Compound	Symmetry	Case	observed	Theory	Remark	Result
Cs2ZrBrCl5	Cm	-	-	GGA-PBEsol	-	average electronic part of the relative permittivity 3.260; directionally averaged long-wavelength refractive index 1.806
Ba2Bi2O2S3	C2/m, No. 12	(100) biaxial strain, ε = -1.5%	-	r2SCAN+D3(BJ)	-	average electronic part of the relative permittivity 6.878; directionally averaged long-wavelength refractive index 2.623
ZrRhBi	F-43m, No. 216	-	-	r²SCAN	doubtful	average electronic part of the relative permittivity 17.30; directionally averaged long-wavelength refractive index 4.159
AsSeBr	R3m	-	-	SOGGA	doubtful	average electronic part of the relative permittivity 11.59; directionally averaged long-wavelength refractive index 3.404
Sc2InAlN4	P3m1, No. 156	-	-	AM05	-	average electronic part of the relative permittivity 6.390; directionally averaged long-wavelength refractive index 2.528; refractive index difference n_e − n_o 0.065
vacancy-ordered double perovskite Cs2HfBr6	Fm-3m, No. 225	I4/m starting geometry	-	LDA	-	average electronic part of the relative permittivity 3.405; directionally averaged long-wavelength refractive index 1.845; refractive index difference n_e − n_o 0.000
BeZn3TeS3	Cm, No. 8	-	-	r²SCAN	-	average electronic part of the relative permittivity 5.985; directionally averaged long-wavelength refractive index 2.446
SiO2	P6_322, No. 182	-	SiO2 (amorphous): electronic permittivity 2.25	LDA	doubtful: the cells may differ in a second way, such as a distortion that only some of them made, so their differences needn't come from the stated change	average electronic part of the relative permittivity 2.169
RbKNaRhH6	P3m1	-	-	LDA	-	average electronic part of the relative permittivity 2.964; directionally averaged long-wavelength refractive index 1.722; refractive index difference n_e − n_o -0.027
Li3H2At	I4/mmm	-	-	r²SCAN	-	average electronic part of the relative permittivity 4.431; directionally averaged long-wavelength refractive index 2.105; refractive index difference n_e − n_o 0.028
InGaY2N4	R3m, No. 160	+1.2% [11-20] uniaxial strain	-	r2SCAN+D3(BJ)	doubtful	average electronic part of the relative permittivity 6.876; directionally averaged long-wavelength refractive index 2.622
AgPbTeF	P4/nmm, No. 129	under 1.5 GPa	-	LDA	-	average electronic part of the relative permittivity 13.12; directionally averaged long-wavelength refractive index 3.622
Ge3P4	P31c, No. 159	-	-	GGA-PBEsol	doubtful	average electronic part of the relative permittivity 20.09; directionally averaged long-wavelength refractive index 4.482
Zn4SSe2Te	Pmm2, No. 25	-	-	GGA-PBEsol	doubtful	average electronic part of the relative permittivity 7.631; Tr(κ_L)/3 at 300 K 11.12 W m⁻¹ K⁻¹; average lattice thermal conductivity of the isotopically pure crystal at 300 K 11.52 W m⁻¹ K⁻¹; directionally averaged long-wavelength refractive index 2.762
Sc2CuAgSe4	Cm, No. 8	under 1.5 GPa	-	GGA-PBEsol	doubtful	average electronic part of the relative permittivity 12.12; directionally averaged long-wavelength refractive index 3.482
CaAs2S3O	Cm, No. 8	-	-	GGA-PBEsol	doubtful	average electronic part of the relative permittivity 7.323; directionally averaged long-wavelength refractive index 2.706
Mg2SiGeAs4	I-4, No. 82	-	-	GGA-PBEsol	doubtful	average electronic part of the relative permittivity 11.24; directionally averaged long-wavelength refractive index 3.352
RaSe2	C2/c	on the lattice of RaS2	-	r²SCAN	doubtful	average electronic part of the relative permittivity 7.327; directionally averaged long-wavelength refractive index 2.707
CsBe4P3	P4/mmm, No. 123	-	-	GGA-PBEsol	doubtful	average electronic part of the relative permittivity 8.694; Tr(κ_L)/3 at 300 K 8.879 W m⁻¹ K⁻¹; κ_ph(300 K) perpendicular to the c axis 11.77 W m⁻¹ K⁻¹; c-axis lattice thermal conductivity at 300 K 3.102 W m⁻¹ K⁻¹; average lattice thermal conductivity of the isotopically pure crystal at 300 K 8.879 W m⁻¹ K⁻¹; directionally averaged long-wavelength refractive index 2.949
CaPb4Se5	I4/m, No. 87	-	-	r²SCAN	-	average electronic part of the relative permittivity 12.95; directionally averaged long-wavelength refractive index 3.599
LiAgTa2O6	R3	-	-	r²SCAN	-	average electronic part of the relative permittivity 5.159; directionally averaged long-wavelength refractive index 2.271; refractive index difference n_e − n_o -0.025
Zn2SnO4	I-42m, No. 121	-	Zn2SnO4 (Fd-3m): electronic permittivity 4.06 (film, optical reflectance), refractive index 2	r2SCAN+D3(BJ)-ATM	-	average electronic part of the relative permittivity 3.946; directionally averaged long-wavelength refractive index 1.986
SrCaSn4Se6	C2/m	-	-	GGA-PBEsol	doubtful	average electronic part of the relative permittivity 19.07; directionally averaged long-wavelength refractive index 4.367
BeHgMg2Se4	R3m, No. 160	-	-	r2SCAN+D4	doubtful	average electronic part of the relative permittivity 5.715; directionally averaged long-wavelength refractive index 2.391